crystal & space group & experimental value & functional & result \\
\hline
Re₃RuO₁₂ & P321 & - & r2SCAN & largest atom-resolved magnetic moment 0.63 μ_B; J_s 0.00 T; energy change from FM to the most stable non-FM ordering -7.6 meV per magnetic atom \\
Ac2NiO4 & Immm & - & r²SCAN+U+rVV10 & magnetic moment 0.0 μ_B/atom \\
B₂C₂N & R3̄m & - & r2SCAN & atomic volume 6 A^3/atom \\
Al₄NiYSi₂ & R3̄m & - & PBE & magnetic moment 0.0 μ_B/atom \\
U₂PS & R3̄m & - & r2SCAN & largest atom-resolved magnetic moment 2.27 μ_B; J_s 0.69 T; magnitude of the spin polarization at the Fermi level 9 %; energy change from FM to the most stable non-FM ordering 23 meV per magnetic atom \\
Al₂LuB₆ & Immm & - & PBE & formation energy from the elements -0.2 eV atom⁻¹ \\
KSbO₂ & C2/c & - & r2SCAN & calculated VBM–CBM gap 2.3 eV \\
rhombohedral AlLaO₃ & - & volume = 10.85 Å³/atom (diffraction) & r2SCAN & atomic volume 11 A^3/atom \\
MgAl2O4 spinel & Fd-3m & shear modulus = 108 GPa (spinel, single crystal, 298 K, Hill average from single-crystal elastic constants), Young's modulus = 237.9 GPa (spinel, ceramic, sintered, about 5% porosity) & r2SCAN & shear modulus 106.9 GPa; modulus of elasticity in tension 272 GPa \\
Pt₂EuAs₂ & P4/nmm & - & r2SCAN & ρ_calc 11.75 g cm⁻³; formation energy ΔE_cp relative to the most competing phases 67 meV atom⁻¹; cohesive energy per atom 4.74 eV atom⁻¹; total DOS at the Fermi energy 0.73 per eV per atom \\
cubic SnRb₂Br₆ & - & - & r²SCAN+rVV10 & atomic volume 33 A^3/atom \\
Ba2ZrTiO6 & Fm-3m & - & r2SCAN & ρ_calc 6.16 g cm⁻³; formation energy ΔE_cp relative to the most competing phases 1 meV atom⁻¹; cohesive energy per atom 6.65 eV atom⁻¹ \\